Computed values

At the r2SCAN+SOC level, Ta2Ru [P4/mmm] shows a density of states within about 0.2 eV of the Fermi energy of 0.768 states/eV per atom.
At the PET-OMat-S+D3(BJ) (machine-learned potential) level, MgB2SeS3 [Cm] (+1.5% biaxial strain in the (100) plane) shows a lowest zone-center optical phonon frequency (negative if imaginary) of 93.11 cm⁻¹.
According to TM, ZrCuSn [P-6m2] has a computed energy band gap of 0.00 eV.
At the PET-OMAD-S (machine-learned potential) level, Ca4P2O [I4/mmm] (remark: without LO-TO splitting) shows a maximum zone-center phonon frequency (no LO-TO splitting) of 461 cm⁻¹.
According to r2SCAN, Na2AuH5 [I4mm] has a computed energy band gap of 1.13 eV.
According to mBEEF, ScInO3 [Pna21] has a mean atomic volume of 12.0 Å³/atom.
At the HSE06 level, InAl3N2As2 [P3m1] (-0.5% biaxial strain in the (11-20) plane) shows a computed energy band gap of 0.00 eV.
At the HSE06 level, Ga4NP2Sb [P-4m2] (remark: without LO-TO splitting) shows a maximum zone-center phonon frequency (no LO-TO splitting) of 450 cm⁻¹.
According to LDA, Li2TeBr6 [P-31m] has a mean atomic volume of 25.2 Å³/atom.
According to PET-OMat-S (machine-learned potential), Sc2Co [I4/mcm] has a ΔHf of -0.26 eV/atom. Experiment gives Sc2Co (I4/mcm) a formation enthalpy of -80.09 kJ/mol (powder, direct synthesis calorimetry).
At the r2SCAN+SOC level, IrRu3 [Pmmm] shows a ΔHf of 0.03 eV/atom.
At the PBEsol level, ZnInAlSeS3 [P1] (remark: doubtful) shows an orientationally averaged effective hole mass (harmonic average) of 0.482 m_e.